GdMgCu2 (space group Fm-3m) by DFT-r2SCAN -> bulk modulus B0 73 GPa
cubic Laves phase GdAl₂ by DFT-r2SCAN -> bulk modulus B0 82 GPa [observed: bulk modulus = 75.3 GPa]
NdPt2B (space group P6222) by DFT-PBE -> bulk modulus B0 145 GPa
V₂MoSnH (space group No. 40) by DFT-r2SCAN -> bulk modulus B0 192 GPa
HfRuTe (space group No. 216) by DFT-r2SCAN -> bulk modulus B0 157 GPa
TmMgZn (space group No. 189) by DFT-PBE -> bulk modulus B0 57 GPa
Ba₂SrWO₆ (space group No. 12) by DFT-r2SCAN -> bulk modulus B0 113 GPa
ThNi₂Si₂ (space group No. 139) by DFT-r2SCAN -> bulk modulus B0 160 GPa
Gd₂CI (space group No. 194) by DFT-r2SCAN -> bulk modulus B0 67 GPa
ScCrB₃ (space group No. 63) by DFT-r2SCAN -> bulk modulus B0 180 GPa
LiBeN (space group No. 14) by DFT-r2SCAN -> bulk modulus B0 108 GPa
RbLuO₂ (space group No. 166) by DFT-PBE -> bulk modulus B0 83 GPa